Calculated properties

ScTaCdAs (Pmmn), on the lattice of ScTaZnAs
functional: PBEsol
near-Fermi-level density of states (DOS, window half-width ≈ 0.2 eV): 0.574 states/eV per atom

NiCoAl (F-43m, No. 216)
functional: vdW-DF-C09
near-Fermi-level density of states (DOS, window half-width ≈ 0.2 eV): 1.568 states/eV per atom
average band velocity magnitude at E_F: 1.624 10⁵ m/s
spin polarization near the Fermi level: -65.77 %
largest local spin magnetic moment μ_spin: 0.664 μ_B

Mn2CoPd (P-6m2, No. 187)
functional: vdW-DF
remark: not the ground state
near-Fermi-level density of states (DOS, window half-width ≈ 0.2 eV): 0.600 states/eV per atom
average band velocity magnitude at E_F: 3.847 10⁵ m/s
spin polarization near the Fermi level: -18.22 %
largest local spin magnetic moment μ_spin: 3.579 μ_B

hexagonal diamond Sn (P6_3/mmc, No. 194)
functional: PBEsol
near-Fermi-level density of states (DOS, window half-width ≈ 0.2 eV): 0.054 states/eV per atom
Hill-averaged shear modulus G_H: 22.89 GPa
Young's modulus E in the Hill approximation: 58.19 GPa
C11: 75.96 GPa
C12: 29.35 GPa
C13: 20.63 GPa
measured: Sn (I41/amd): shear modulus 18 GPa, Young's modulus 55 GPa (298 K)

Sn2GeC (P-4m2, No. 115), +1% isotropic strain within the (001) plane
functional: revPBE
remark: doubtful
near-Fermi-level density of states (DOS, window half-width ≈ 0.2 eV): 0.113 states/eV per atom

La2CoTiO6 (P4/mmm, No. 123)
functional: PBEsol
near-Fermi-level density of states (DOS, window half-width ≈ 0.2 eV): 0.165 states/eV per atom
spin polarization near the Fermi level: -1.99 %

La2CuSnO6 (R-3, No. 148)
functional: PBE
near-Fermi-level density of states (DOS, window half-width ≈ 0.2 eV): 0.299 states/eV per atom
spin polarization near the Fermi level: -99.12 %
largest local spin magnetic moment μ_spin: 0.616 μ_B

Fe2Co2PdNi3 (Pmm2, No. 25)
functional: WC
near-Fermi-level density of states (DOS, window half-width ≈ 0.2 eV): 0.728 states/eV per atom
spin polarization near the Fermi level: -58.99 %
largest local spin magnetic moment μ_spin: 3.014 μ_B

CdMg2CuO4 (Pmm2, No. 25), under 6 GPa pressure
functional: PBE+rVV10L
near-Fermi-level density of states (DOS, window half-width ≈ 0.2 eV): 0.233 states/eV per atom

RbCu4S3 (P4/mmm, No. 123)
functional: r2SCAN
near-Fermi-level density of states (DOS, window half-width ≈ 0.2 eV): 0.478 states/eV per atom

TaN (P6_3/mmc, No. 194), -4.5% isotropic strain within the (0001) plane
functional: PBEsol
near-Fermi-level density of states (DOS, window half-width ≈ 0.2 eV): 0.177 states/eV per atom
average band velocity magnitude at E_F: 6.217 10⁵ m/s
strain-induced change in total energy: 119.7 meV per atom
mean in-plane stress σ_∥ (positive = tensile): -43.62 GPa

ordered W0.5Mo0.5N (P-3m1, No. 164)
functional: PBE
near-Fermi-level density of states (DOS, window half-width ≈ 0.2 eV): 0.431 states/eV per atom
average band velocity magnitude at E_F: 7.431 10⁵ m/s

FeCoNi (Imm2, No. 44), uniaxial strain ε = +1% along [010]
functional: LDA
near-Fermi-level density of states (DOS, window half-width ≈ 0.2 eV): 1.083 states/eV per atom
average band velocity magnitude at E_F: 2.599 10⁵ m/s
spin polarization near the Fermi level: -71.55 %
largest local spin magnetic moment μ_spin: 2.654 μ_B

ilmenite AgBiO3, -2.4% isotropic strain within the (0001) plane
functional: PBE
remark: doubtful
near-Fermi-level density of states (DOS, window half-width ≈ 0.2 eV): 0.202 states/eV per atom

BAlAsSb (R3m, No. 160), under 4 GPa pressure
functional: PBEsol
near-Fermi-level density of states (DOS, window half-width ≈ 0.2 eV): 0.321 states/eV per atom

Pt2HfSi (P2_1/m, No. 11)
functional: PBE+SOC
near-Fermi-level density of states (DOS, window half-width ≈ 0.2 eV): 0.432 states/eV per atom